First-principles data

OsSbS (P2_1/c, #14) | PET-OMAD-S (machine-learned potential) | volume: 18.3 Å³/atom
27R-SiC | non-SCC DFTB (tight binding) | volume: 10.5 Å³/atom; vs measured: volume 10.34 Å³/atom (27-layer polytype, diffraction)